- ordered Hf0.5Zr0.5SSe, atomically thin sheet: SCAN theoretical largest Eg near the Fermi energy 1.122 eV, theoretical E_gap (HOMO-LUMO) 1.122 eV
- RbKAuSb [Ama2]: r2SCAN+D3(BJ) theoretical largest Eg near the Fermi energy 1.324 eV, theoretical E_gap (HOMO-LUMO) 1.324 eV
- Rb2PtH6 [Fm-3m]: LDA theoretical largest Eg near the Fermi energy 3.752 eV, theoretical E_gap (HOMO-LUMO) 3.752 eV
- GdBiO3 [Cm], neutral Gd-site vacancy, 30-atom cell: PBEsol theoretical largest Eg near the Fermi energy 1.039 eV, theoretical E_gap (HOMO-LUMO) 0.302 eV; vs experiment: undoped GdBiO3 (fluorite-type cubic, Fm-3m): band gap 2.25 eV (powder, UV-Vis diffuse reflectance)
- LiCN4H2O, B-on-C substitution in a sheet, 1 in 4: HISS theoretical largest Eg near the Fermi energy 2.869 eV, theoretical E_gap (HOMO-LUMO) 2.273 eV, net spin magnetic moment per cell 1 Bohr magnetons, largest on-site spin moment 0.097 Bohr magnetons
- GaAlBN3 [P21]: HSE06 theoretical largest Eg near the Fermi energy 5.513 eV, theoretical E_gap (HOMO-LUMO) 5.513 eV
- SrSiO3 [Pm-3m], neutral F in an interstitial position, 40-atom cell: SOGGA (remark: doubtful) theoretical largest Eg near the Fermi energy 1.157 eV
- Sb2S2Se [C2/m], P-on-S substitution (3-fold site), 1 in 12: HSE06+D3(BJ) theoretical largest Eg near the Fermi energy 1.226 eV, theoretical E_gap (HOMO-LUMO) 0.000 eV; vs experiment: Sb2S2Se (alloy, Pnma): band gap 1.42 eV (film, optical transmission)
- AgBSe2, Al substituting for B in a sheet, 1 in 8: HSE06 theoretical largest Eg near the Fermi energy 2.483 eV, theoretical E_gap (HOMO-LUMO) 2.483 eV
- Rb2ScInCl6 [R-3], neutral Rb-site vacancy, 30-atom cell: HSE06 theoretical largest Eg near the Fermi energy 2.395 eV, theoretical E_gap (HOMO-LUMO) 0.954 eV, net spin magnetic moment per cell 1 Bohr magnetons, largest on-site spin moment 0.402 Bohr magnetons
- Sc4C3 [I-43d]: HSE06 theoretical largest Eg near the Fermi energy 1.046 eV, theoretical E_gap (HOMO-LUMO) 1.046 eV
- delafossite YCuO2 [R-3m], Sc-on-Cu substitution, 1 in 7: DD-r2SCANH theoretical largest Eg near the Fermi energy 2.068 eV, theoretical E_gap (HOMO-LUMO) 1.913 eV; vs experiment: undoped YCuO2 (phase not stated): optical gap 3.5 eV